compound  symmetry  system  method  remark  result  experimental value
PtPdSi2  P21/m, no. 11  -  DFT-PBE  -  unit cell dimension a 5.621 Å; b 3.576 Å; lattice parameter c 6.059 Å; crystallographic density Dx 9.754 g/cm³; average nearest-neighbour interatomic distance 2.446 Å; lattice parameter β (conventional cell) 90.16 deg  -
rock-salt SrSe  Fm-3m  -  LAK  -  cell volume per atom 32 A^3/atom  volume = 30.23 Å³/atom (diffraction)
HfZrVN3  P3m1  -  PBE+D3(BJ)  doubtful  cell volume per atom 11 A^3/atom  -
GeO2  Cc, no. 9  +1.5% (001) biaxial strain  DFT-PBE  doubtful  reciprocal of the direction-averaged inverse hole effective mass 5.001 m_0  -
Pd4BC  I422, no. 97  lattice fixed to that of Ni4BC  WC  -  density of states within about 0.2 eV of the Fermi energy 0.294 states/eV per atom  -
t-HfO2  -  under uniaxial strain of +0.8% in the [100] direction  vdW-DF2  -  strain energy Es 0.291 meV atom⁻¹; uniaxial normal stress (compression negative) 1.440 GPa  -
orthorhombic PdSi  -  external pressure of 1.5 GPa  DFT-PBEsol  doubtful: the k-mesh, or the interpolation on it, may be too coarse  density of states within about 0.2 eV of the Fermi energy 0.276 states/eV per atom  -
Ga2AlP3  I-4m2  +1% uniaxial strain along [100], other dimensions held  GFN1-xTB (tight binding)  -  strain energy Es 0.859 meV atom⁻¹; uniaxial normal stress (compression negative) 1.234 GPa  -
In4Ga4Sb3As5  P3m1  -  DFT-PBE  -  cell volume per atom 29 A^3/atom  -
Mn4GaAlB4  C2/m, no. 12  +0.5% (010) biaxial strain  DFT-PBEsol  -  net magnetic moment μ 0.2 Bohr magnetons per atom  -
NbPtS2Se2  P2/m, no. 10  -  DFT (LDA)  -  cell volume per atom 20 A^3/atom  -
LaNi5  P6/mmm, no. 191  lattice fixed to that of LuNi5  DFT (LDA)  -  net magnetic moment μ 0.0 Bohr magnetons per atom  -
SnSi3C4  P-43m  +1% biaxial strain in the (111) plane, other dimensions held  DFT-PBE  -  reciprocal of the direction-averaged inverse hole effective mass 0.624 m_0; strain energy Es 3.427 meV atom⁻¹; average in-plane stress (tensile positive) 4.749 GPa  -
ScAlN2  P3m1  -  DFT-r2SCAN  -  static dielectric constant ε0 11  -
InLiO  C2/m, no. 12  -  DFT-PBE  -  cell volume per atom 17 A^3/atom  -
PdNb2S6  -  nanosheet, biaxial in-plane strain ε = +1.2%  PET-OMAD-S (machine-learned potential)  -  strain energy Es 2.976 meV atom⁻¹; mean in-plane stress (σxx + σyy)/2 (negative in compression) 1.206 N/m  -